Computed values

GGA-PBEsol predicts that CoMn(110) (Pm3̄m, cubic) (d_slab = 6.0 Å) has a WF of 4.80 eV. GGA-PBE predicts that the (100) face of pyrolusite (manganese(IV) oxide) (d_slab = 6.7 Å) (remark: not the ground state) has a WF of 6.83 eV. Experiment gives MnO2 (β, P42/mnm) a work function of 5.38 eV (pyrolytic, n-type, high vacuum after heat treatment). GGA-PBEsol gives the (112̄0) face of nickel monoaluminide (NiAl) (R3̄m, rhombohedral) (d_slab = 8.1 Å) a WF of 4.35 eV. Experiment gives NiAl (CsCl structure (B2), Pm-3m) a work function of 4.81 eV ((110) face, photoemission low-energy cutoff). r²SCAN predicts that the (10-10) surface of TiNbC2 (R-3m) (5.4 Å film) has a WF of 4.03 eV. DFT-LDA gives CaPd₂Si₂(100) (I4/mmm, tetragonal) (d_slab = 8.3 Å) a WF of 4.15 eV. r²SCAN gives L12 Fe₃Ge(111) (d_slab = 10.5 Å) a WF of 4.70 eV. r²SCAN predicts that the (010) surface of TiIrO4 (Cmmm) (6.4 Å film) has a WF of 6.17 eV. GGA-PBE predicts that a (001) film of iridium dioxide (IrO₂) (approximately 10 Å thick, with Sn on the outermost Ir sites) has a WF of 4.67 eV. r²SCAN gives the (001) surface of ZrB12 (Fm-3m) (7.4 Å film) a WF of 5.43 eV. RPBE predicts that ordered NiGe₀.₅Si₀.₅(110) (Pmm2, orthorhombic) (d_slab = 6.9 Å) has a WF of 4.57 eV. DFT-LDA predicts that a sheet of SnCuO₂ (P4mm, tetragonal) (layer number N = 1) (remark: doubtful) has a WF of 5.40 eV. rev-vdW-DF2 gives Zr₄TaC₅(110) (I4/mmm, tetragonal) (d_slab = 4.6 Å) a WF of 3.38 eV. GGA-PBE predicts that fcc titanium(110) (d_slab = 5.7 Å) has a WF of 2.65 eV. As measured, Ti (P63/mmc) has a work function of 4.33 eV. r²SCAN predicts that Zr₂Ni(101) (I4/mcm, tetragonal) (d_slab = 10.0 Å) has a WF of 3.52 eV. GGA-PBEsol gives ordered Zr₀.₅Ti₀.₅Si₂(010) (Amm2, orthorhombic) (d_slab = 7.2 Å) a WF of 4.44 eV. GGA-PBE gives an arsenic atom occupying a tellurium lattice site in a sheet of Sb₂Se₂Te (doped with 25% arsenic) a WF of 5.45 eV. GGA-PBE predicts that an indium atom occupying a germanium lattice site in a sheet of germanium(IV) sulfide (GeS₂) (doped with 25% indium) has a WF of 6.08 eV. GGA-PBEsol predicts that a (111) film of MgAg₃ (with a thickness of about 9 Å) has a WF of 4.39 eV. DFT-LDA gives C49 titanium disilicide(001) (Cmcm, orthorhombic) (d_slab = 5.3 Å) a WF of 4.71 eV. Measurements on TiSi2 (Fddd) find a work function of 3.95 eV. r²SCAN predicts that CaPd₂As₂(100) (I4/mmm, tetragonal) (d_slab = 8.6 Å) has a WF of 4.14 eV. DFT-LDA gives FeCoNi₂(110) (Pmmm, orthorhombic) (d_slab = 6.0 Å) a WF of 5.15 eV. r²SCAN predicts that MgAlB₄(100) (Immm, orthorhombic) (d_slab = 4.6 Å) has a WF of 4.71 eV. GGA-PBE gives TiMo(010) (Cmmm, orthorhombic) (d_slab = 16.4 Å) a WF of 4.58 eV. rev-vdW-DF2 gives a sheet of 1T-TaS2 (P-3m1) (1 layer) a WF of 5.25 eV. In experiments on TaS2 (P-3m1), the work function is 5.2 eV. AM05 predicts that the (0001) surface of ScZn3 (P63/mmc) (4.4 Å film) has a WF of 3.61 eV. GGA-PBEsol predicts that MnNbAs₂(101̄0) (P3̄m1, trigonal) (d_slab = 12.4 Å) has a WF of 4.86 eV. DFT-LDA gives VPtSi(110) (F4̄3m, cubic) (d_slab = 6.1 Å) a WF of 4.63 eV. GGA-PBEsol predicts that Co₃Ni₂(001) (C2/m, monoclinic) (d_slab = 7.7 Å) has a WF of 4.55 eV. DFT-LDA gives the (010) surface of Ti3CN2 (Immm) (6.3 Å film) a WF of 3.53 eV. r²SCAN predicts that the (001) surface of rock-salt VC (Fm-3m) (4.1 Å film) has a WF of 3.91 eV. In the lab, VC (Fm-3m) shows a work function of 3.85 eV (298 K). rev-vdW-DF2 predicts that the (001) surface of rock-salt TiN (Fm-3m) (6.4 Å film) has a WF of 3.16 eV. In experiments on TiN (Fm-3m), the work function is 3.74 eV (approximate value). GGA-PBE gives ZrNbC₂(112̄0) (R3̄m, rhombohedral) (d_slab = 6.5 Å) a WF of 3.52 eV.